Simulation summary

formula & space group & case & method & remark & theoretical minimum direct band gap [eV] & measured \\
\hline
Ge$_{3}$Si & P6$_{3}$mc & (10-10) slab, film thickness: 13.9 Å, termination: H & HSE06@PBE & - & 1.223 & - \\
ZnHgSSe & P3m1 & (11-20) slab, thickness t = 6.1 Å & PBEsol & - & 1.654 & - \\
InSc$_{2}$N$_{3}$ & C2/m & - & LDA & - & 0.868 & - \\
clinoenstatite-type MgGeO$_{3}$ & - & (001) slab, thickness t = 10.3 Å & HSE06@PBE & - & 3.800 & bulk MgGeO3 (Pbca): optical gap 5.68 eV (polycrystal, 295 K, diffuse reflectance) \\
TiO$_{2}$ & - & (001) film, thickness of about 9 Å, with substitution of the outermost O by S & PBEsol & - & 2.151 & - \\
α-cristobalite GeO$_{2}$ & P4$_{1}$2$_{1}$2 & (100) slab, thickness t = 5.0 Å & HSE06@PBE & - & 5.504 & bulk GeO2 (rutile, P42/mnm): band gap 4.68 eV \\
Na2LiGa3S3Se3 & P31m & (10-10) surface, 5.6 Å film & PBEsol & doubtful: the cells may differ in a second way, such as a distortion that only some of them made, so their differences needn't come from the stated change & 2.171 & - \\
AlBN$_{2}$ & R3m & (11-20) slab, thickness t = 4.3 Å & PBEsol+D3(BJ) & - & 1.037 & - \\
ZnHgSeTe & R3m & (11-20) slab, thickness t = 6.5 Å & HSE06 & - & 1.804 & - \\
HfO2 & - & (001) film, about 8 Å thick & HSE06 & - & 5.778 & - \\
CsI & - & (110) film, thickness of about 11 Å, with substitution of the outermost Cs by K & AM05 & - & 3.610 & - \\
Na$_{2}$HCl & - & (11-20) film, ~7 Å slab cut parallel to {110} of the cubic parent structure, with I occupying the outermost Cl sites & HSEsol & - & 4.397 & - \\
HgCdSeTe & R3m & (11-20) slab, thickness t = 8.9 Å & HSE06+D3(BJ) & - & 1.565 & - \\
SnGe$_{2}$Te$_{3}$ & Cm & (010) slab, thickness t = 8.6 Å & TPSS & - & 0.854 & - \\
InS & P6$_{3}$/mmc & sheet, layer number N = 1 & PBE0@PBE & - & 3.502 & bulk InS (Pnnm): smallest direct gap 2.45 eV (single crystal, 290 K, electroreflectance) \\
AlAs & - & (110) slab, thickness t = 4.0 Å & HSE06 & - & 2.892 & bulk AlAs (zincblende, F-43m): smallest direct gap 2.95 eV (300 K) \\
In$_{2}$SeS & P-3m1 & sheet, 3-layer stack & LDA & - & 0.887 & - \\
hexagonal MoTe$_{2}$ & - & - & rVV10 & - & 0.934 & smallest direct gap 1.06 eV (spectroscopic ellipsometry) \\
Ta$_{2}$O$_{5}$ & Pmmn & - & vdW-DF-C09 & - & 2.666 & Ta2O5 (Amm2): band gap 4.0 eV (powder, diffuse reflectance) \\
ZnSiN$_{2}$ & R3m & (11-20) slab, thickness t = 9.3 Å & PW91 & - & 1.218 & - \\
SiSn & P6$_{3}$mc & - & PBE & - & 0.185 & - \\
TiHfO$_{4}$ & P2/c & (001) slab, thickness t = 10.3 Å & HSEsol & - & 3.755 & - \\
Sn$_{2}$S$_{3}$Se & P2$_{1}$/m & sheet, layer number N = 1 & HSE06@PBE & - & 1.896 & - \\
AlGa$_{3}$N$_{4}$ & Cm & (010) slab, thickness t = 8.0 Å & HSE06@PBE & - & 3.052 & AlGa3N4 (alloy, P63mc): band gap 3.95 eV (film, 106 nm, 300 K, spectroscopic ellipsometry) \\
Rb2NiF6 & Fm-3m & (110) surface, 8.9 Å film & PBEsol & - & 1.387 & - \\
NaInSeTe & C2/m & (100) surface, 12.0 Å film & HSE06@PBE & - & 2.406 & - \\
2H-SnS2 & P-3m1 & - & LDA & - & 1.457 & smallest direct gap 2.88 eV (optical measurement) \\
monoclinic Ag$_{2}$CO$_{3}$ & - & (001) slab, thickness t = 4.9 Å & HSE06@PBE & - & 3.304 & - \\
cubic BN & - & (110) slab, thickness t = 7.7 Å & GLLB-SC & - & 5.564 & BN (hexagonal (h-BN), P63/mmc): smallest direct gap 6.4 eV (film, 300 K, photocurrent spectroscopy) \\
BaHCl & - & (100) film, thickness of about 9 Å, with substitution of the outermost Ba by Pb & r2SCAN & - & 2.652 & - \\
Pb$_{5}$S$_{4}$Se & I4/mmm & - & HSE06 & - & 0.582 & - \\
BaSb$_{2}$O$_{6}$ & P-31m & (11-20) slab, thickness t = 10.8 Å & PBE & - & 2.217 & - \\